Computed values

Experiment gives unstrained Mn3O4 (hausmannite, I41/amd) an ordered moment of 3.05 μB (for Mn, 29 K, octahedral B site). Calculations on Mn3O4 (space group I41/amd) (-1% biaxial strain in the (100) plane) with HSE06 hybrid DFT (remark: not the ground state) yield a largest spin moment on one atom of 3.986 μB.
Calculations on Ba3O6ScV (space group C2/c) with r2SCAN meta-GGA yield a largest spin moment on one atom of 1.780 μB.
Calculations on O6PbSrV2 (space group Amm2) with r2SCAN meta-GGA yield a largest spin moment on one atom of 0.960 μB.
Calculations on CdF8Ni2 (space group I422) with PBE+U yield a largest spin moment on one atom of 1.150 μB.
Calculations on CrCs2Li2O4 (space group P-1) with PBE+U yield a largest spin moment on one atom of 1.980 μB.
With DFT (PBE), we obtain for Lu2Ni12P7 (space group P-6) a largest spin moment on one atom of 0.000 μB.
With LAK, we obtain for a nanosheet of BiMnSbSe4 a largest spin moment on one atom of 4.374 μB.
Calculations on La3Mn2O7 (space group Cmcm) with r2SCAN meta-GGA yield a largest spin moment on one atom of 4.140 μB.
With revPBE, we obtain for a sheet of CrFeBr6 (+0.8% biaxial strain in its plane) (remark: not the ground state) a largest spin moment on one atom of 3.804 μB.
Calculations on Fe3K2O6Rb3 (space group I-42d) with PBE+U yield a largest spin moment on one atom of 4.120 μB.
Calculations on NaCoNbO4 (space group P4322) with PBE+U yield a largest spin moment on one atom of 2.710 μB.
Calculations on NiO3Tl (space group Pnma) with PBE+U yield a largest spin moment on one atom of 1.450 μB.
Calculations on CuFeO2Rb (space group C2/m) with PBE+U yield a largest spin moment on one atom of 3.670 μB.
Calculations on Co2IrNiAs2 (space group P-62m) (+1% biaxial strain in the (0001) plane) with DFT (PBE) yield a largest spin moment on one atom of 0.532 μB, an energy relative to the unstrained cell of 0.927 meV/atom and a mean in-plane stress, positive in tension of 1.098 GPa.
With HSE06 hybrid DFT, we obtain for LaGdO3 (space group P3m1) a largest spin moment on one atom of 6.850 μB.
Calculations on C2Fe2Ni (space group Pnnm) with DFT (PBE) yield a largest spin moment on one atom of 1.920 μB.
With r2SCAN meta-GGA, we obtain for Mo3ReS8 (space group P-6m2) (remark: doubtful) a largest spin moment on one atom of 0.727 μB.
Calculations on Fe2O6PbSn (space group R3) (-2.4% axial strain along [0001] at fixed cross-section) with DFT (PBEsol) yield a largest spin moment on one atom of 3.640 μB, an energy relative to the unstrained cell of 4.416 meV/atom and a uniaxial stress, positive in tension of -4.586 GPa.
Calculations on CdO3V (space group Cmmm) with B3LYP yield a largest spin moment on one atom of 0.812 μB.
When BaMoO8P2 (C2/m) is measured, the ordered moment is 1.42 μB (monoclinic yavapaiite-type, for Mo, 1.5 K, neutron powder diffraction). Calculations on BaMoO8P2 (space group C2/m) with DFT (PBEsol) (remark: doubtful: differences from other cells or methods may come from unequal k-meshes, smearings or other settings) yield a largest spin moment on one atom of 1.665 μB.
Experimentally, unstrained CsF3Mn (Pm-3m) has an ordered moment of 4.77 μB (for Mn, 10 K, neutron powder diffraction). Calculations on cubic perovskite CsF3Mn (in the unit cell of CsCdF3) with DFT (PBE) yield a largest spin moment on one atom of 4.466 μB.
When CuF2 (P21/c) is measured, the ordered moment is 0.75 μB (for Cu, at 1.9 K, by neutron diffraction, on a powder). Calculations on CuF2 (space group Pbca) (+0.5% strain applied along the [100] axis) with r2SCAN+D3(BJ) yield a largest spin moment on one atom of 0.742 μB, an energy relative to the unstrained cell of 0.073 meV/atom and a uniaxial stress, positive in tension of 0.411 GPa.
With PBE+U, we obtain for CrIn2O3 (space group Pnma) a largest spin moment on one atom of 2.960 μB.
Calculations on O5VW (space group Pmn21) with LAK yield a largest spin moment on one atom of 0.946 μB.